Computed values

We ran GFN1-xTB (tight binding) on zinc-blende GaP [F-43m] and found that its volume is 22.5 Å³/atom. As measured, GaP (F-43m) has a volume of 20.24 Å³/atom (diffraction).